HSE predicts that Sn2CGe (space group P63mc) (-2.4% biaxial strain in the (10-10) plane) has a volume of 21 Å³/atom.

r²SCAN gives Sr2TaNO3 (space group Cmcm) (-1.2% biaxial strain in the (010) plane) (remark: without LO-TO splitting) a top optical phonon of 1005 cm-1.

PET-OMat-S (machine-learned potential) predicts that Ru2Ni3Ag (space group P4/mmm, no. 123) has a volume of 13 Å³/atom.

GGA-PBEsol predicts that ordered Rb0.5Li0.5TaO3 (space group Pmm2, no. 25) (at the lattice parameters of KLiTa2O6) has a computed band gap of 2.1 eV.

Measurements on MgO (Fm-3m) find a band gap of 7.7 eV (direct, optical). DFT-LDA gives magnesium monoxide a computed band gap of 4.8 eV.

PET-OMat-S (machine-learned potential) predicts that In3Al2N4As (space group R3m) (-1% biaxial strain in the (10-10) plane) has a lowest optical phonon at the zone centre (negative if imaginary) of 42.72 cm⁻¹.

r²SCAN predicts that Ba6Te2S3Se (space group C2) has a volume of 37 Å³/atom.

MACE-MPA-0 (machine-learned potential) predicts that In2Al4N3Sb3 (space group P3m1) (remark: doubtful: it relaxed to a cell whose proportions differ from the given one's by over 8%; without LO-TO splitting) has a top optical phonon of 636 cm-1.

BLYP gives VNi (space group Pm-3m, no. 221) a density of states within about 0.2 eV of the Fermi level of 1.591 states/eV per atom, a mean Fermi velocity of 2.843 10⁵ m/s, a spin polarisation near the Fermi level of 16.14 % and a largest spin moment on one atom of 1.205 μB.

BEEF-vdW predicts that V4W (space group R-3m) (at 12 GPa) has a volume of 13 Å³/atom.

r²SCAN-L predicts that MoRh2Zn (space group Pmmm, no. 47) has a density of states within about 0.2 eV of the Fermi level of 0.730 states/eV per atom and a mean Fermi velocity of 4.393 10⁵ m/s.

HSE gives B11 TiCu ((110) biaxial strain, ε = -3%) (remark: without LO-TO splitting) a top optical phonon of 341 cm-1.

AM05 predicts that Ni4Ag (space group R-3m, no. 166) has an energy of formation of 0.2 eV/atom.

SevenNet-l3i5 (machine-learned potential) gives TiNi4 (space group I4/m, no. 87) an energy of formation of -0.4 eV/atom.

r²SCAN predicts that gallium orthovanadate (space group F-43m, no. 216) (remark: doubtful) has a mean electron mass of 6.00 m_e.

SevenNet-l3i5 (machine-learned potential) gives Ti3Ir2In3 (space group P-62m, no. 189) an energy of formation of -0.5 eV/atom.

r²SCAN gives ordered CuS0.25Se0.25Te0.5 (space group P3m1, no. 156) a lowest optical phonon at the zone centre (negative if imaginary) of 34.48 cm⁻¹.

Experimentally, HfN (Fm-3m) has a volume of 11.53 Å³/atom (diffraction). CHGNet 0.3.0 (machine-learned potential) predicts that rock-salt HfN (space group Fm-3m) has a volume of 12 Å³/atom.

r²SCAN+D3(BJ) gives Sr2RuH6 (space group Fm-3m, no. 225) a mean electronic relative permittivity of 4.037, a long-wavelength refractive index (mean over directions) of 2.009 and a birefringence (extraordinary less ordinary index) of 0.000.

M06-SX gives zirconium orthogermanate (space group I4_1md, no. 109) (at the lattice parameters of ZrPbO4) a computed smallest direct gap of 3.060 eV.

optPBE-vdW gives TaWN (space group P4/nmm, no. 129) an energy of formation of -0.8 eV/atom.

GGA-PBEsol predicts that BaSrMgMoO6 (space group F-43m) (at 15 GPa) has a static permittivity of 22.

r²SCAN gives Cr2AlB (space group P6_3/mmc, no. 194) (+0.8% [11-20] uniaxial strain) a density of states within about 0.2 eV of the Fermi level of 0.784 states/eV per atom, an energy relative to the unstrained cell of 0.489 meV/atom and a uniaxial stress, positive in tension of 1.998 GPa.

r²SCAN+rVV10 predicts that YFBr2 (space group Immm, no. 71) has a volume of 28 Å³/atom.